crystal; space group; system; theory; remark; result; observed
Ti2MoGe2Si4; C222; -; r²SCAN; -; mean density of states in a window of roughly ±0.2 eV centred on EF 0.283 states/eV per atom; -
MgZnSiAl₂; No. 107; at the lattice parameters of MgZnGaAl₂; GGA-PBEsol; -; mean density of states in a window of roughly ±0.2 eV centred on EF 0.434 states/eV per atom; -
LaTiAl2O6; P4/mmm; on the lattice of LaYAl2O6; GGA-PBEsol; -; "mean density of states in a window of roughly ±0.2 eV centred on EF 0.273 states/eV per atom; degree of spin polarisation around EF 99.89 %; largest on-site spin moment 0.985 μ_B"; -
Zr₂N₂Te; No. 194; -; BLYP; -; mean density of states in a window of roughly ±0.2 eV centred on EF 0.117 states/eV per atom; -
YPd₂Al; No. 194; (0001) plane strained biaxially by -1%; GGA-PBEsol; -; "mean density of states in a window of roughly ±0.2 eV centred on EF 0.558 states/eV per atom; elastic strain energy 2.412 meV per atom; average in-plane normal stress (+ tensile, − compressive) -2.059 GPa"; -
Cr2Co3Ir3; Fmmm; +2.25% uniaxial strain along [100]; SOGGA; doubtful; "mean density of states in a window of roughly ±0.2 eV centred on EF 0.988 states/eV per atom; degree of spin polarisation around EF 31.89 %; largest on-site spin moment 1.654 μ_B"; -
La₂CuO₄; No. 139; at the lattice parameters of Gd₂CuO₄; LDA+U; doubtful: the average over energy may be far from the value at the Fermi level itself, and can even change the other way; mean density of states in a window of roughly ±0.2 eV centred on EF 0.299 states/eV per atom; -
ZrPdNi₂Si₄; No. 6; -; GGA-PBEsol; -; mean density of states in a window of roughly ±0.2 eV centred on EF 0.409 states/eV per atom; -
ZrTi₃Si₃Ge; No. 6; -; revTPSS; -; mean density of states in a window of roughly ±0.2 eV centred on EF 0.377 states/eV per atom; -
NbSnSe₄; -; sheet, biaxially strained in plane by +2%; WC; -; mean density of states in a window of roughly ±0.2 eV centred on EF 0.517 states/eV per atom; -
NbCu₂; No. 139; at the lattice parameters of MoCu₂; SG4; -; "mean density of states in a window of roughly ±0.2 eV centred on EF 0.604 states/eV per atom; ⟨vF⟩ 6.156 10⁵ m/s; shear modulus (VRH average) 71.87 GPa; Hill-averaged Young's modulus 194.6 GPa; C11 345.9 GPa; C12 148.1 GPa"; -
Ti3PbO; Pm-3m; -; AM05; -; "mean density of states in a window of roughly ±0.2 eV centred on EF 1.287 states/eV per atom; degree of spin polarisation around EF -7.18 %; largest on-site spin moment 0.514 μ_B"; -
Nb₂MnIn; No. 123; (001) biaxial strain, ε∥ = -1.5%, ε⊥ = 0; revTPSS; -; "mean density of states in a window of roughly ±0.2 eV centred on EF 0.722 states/eV per atom; ⟨vF⟩ 3.688 10⁵ m/s"; -
SnTe; Pm-3m; at 2 GPa; WC; -; "mean density of states in a window of roughly ±0.2 eV centred on EF 0.677 states/eV per atom; ⟨vF⟩ 8.675 10⁵ m/s"; -
Mg₂Ni₂Si₃; No. 12; -; SCAN; -; mean density of states in a window of roughly ±0.2 eV centred on EF 0.282 states/eV per atom; -
In3AlP4; R-3m; -; DFT-LDA; doubtful; mean density of states in a window of roughly ±0.2 eV centred on EF 0.494 states/eV per atom; -
Ti₃TaCd₂C₂; No. 156; -; GGA-PBEsol; -; "mean density of states in a window of roughly ±0.2 eV centred on EF 0.622 states/eV per atom; shear modulus (VRH average) 74.91 GPa; Hill-averaged Young's modulus 190.1 GPa; C11 270.9 GPa; C12 65.28 GPa; C13 84.35 GPa"; -
CuBiSb; No. 107; -; rVV10; doubtful; "mean density of states in a window of roughly ±0.2 eV centred on EF 0.493 states/eV per atom; ⟨vF⟩ 8.923 10⁵ m/s"; -
CsCl-type InP; -; -; MS0; -; "mean density of states in a window of roughly ±0.2 eV centred on EF 0.551 states/eV per atom; ⟨vF⟩ 9.753 10⁵ m/s"; -
Co₃Ni₅; No. 123; at the lattice parameters of Co₃Cu₅; HSE; -; "mean density of states in a window of roughly ±0.2 eV centred on EF 0.431 states/eV per atom; degree of spin polarisation around EF -53.30 %; largest on-site spin moment 2.170 μ_B"; -
EuAu₃Ga; No. 107; -; r²SCAN; -; "mean density of states in a window of roughly ±0.2 eV centred on EF 0.894 states/eV per atom; degree of spin polarisation around EF 57.74 %; largest on-site spin moment 6.492 μ_B"; -
CaLiGe; No. 194; -; GGA-PBEsol; doubtful; mean density of states in a window of roughly ±0.2 eV centred on EF 0.503 states/eV per atom; -
MnCoGe; P63/mmc; -0.75% uniaxial strain along [11-20]; HISS; -; "mean density of states in a window of roughly ±0.2 eV centred on EF 0.211 states/eV per atom; degree of spin polarisation around EF -4.67 %; largest on-site spin moment 3.888 μ_B"; MnCoGe (hexagonal Ni2In-type, P63/mmc): ordered moment = 2.4 μB (for Mn, NMR)
HfNiGe₂; No. 31; (100) biaxial strain, ε∥ = +3%, ε⊥ = 0; GGA-PBEsol; -; "mean density of states in a window of roughly ±0.2 eV centred on EF 0.426 states/eV per atom; elastic strain energy 20.64 meV per atom; average in-plane normal stress (+ tensile, − compressive) 6.755 GPa"; -
Ti2CoAl5; P4/mmm; -; DFT-LDA; -; mean density of states in a window of roughly ±0.2 eV centred on EF 0.697 states/eV per atom; -
Ru₇Co₃; No. 187; -; SOGGA; -; "mean density of states in a window of roughly ±0.2 eV centred on EF 0.956 states/eV per atom; degree of spin polarisation around EF -6.36 %; largest on-site spin moment 1.189 μ_B"; -
Ta₂Nb₃Pt; No. 65; -; GGA-PBEsol; -; "mean density of states in a window of roughly ±0.2 eV centred on EF 0.818 states/eV per atom; shear modulus (VRH average) 73.77 GPa; Hill-averaged Young's modulus 198.6 GPa; Poisson's ratio from the Hill-averaged bulk and shear moduli 0.346; polycrystalline longitudinal elastic wave velocity vl 4.804 km s⁻¹; isotropic aggregate VS 2.332 km s⁻¹"; -
CuO; No. 186; -; TM; -; mean density of states in a window of roughly ±0.2 eV centred on EF 1.195 states/eV per atom; -
V₅Ge; No. 65; (100) plane strained biaxially by -0.75%; r²SCAN; -; "mean density of states in a window of roughly ±0.2 eV centred on EF 0.806 states/eV per atom; elastic strain energy 1.472 meV per atom; average in-plane normal stress (+ tensile, − compressive) -2.321 GPa"; -
HfNbZn₆; No. 123; -; r²SCAN+rVV10; -; mean density of states in a window of roughly ±0.2 eV centred on EF 0.456 states/eV per atom; -
W₄GaGeC₂; No. 187; -; LAK; -; mean density of states in a window of roughly ±0.2 eV centred on EF 0.435 states/eV per atom; -
Sb₄As₂TeS₃; No. 8; uniaxial strain ε = -0.8% along [010]; rev-vdW-DF2; -; "mean density of states in a window of roughly ±0.2 eV centred on EF 0.030 states/eV per atom; elastic strain energy 0.324 meV per atom; uniaxial tensile stress (negative in compression) -0.486 GPa"; -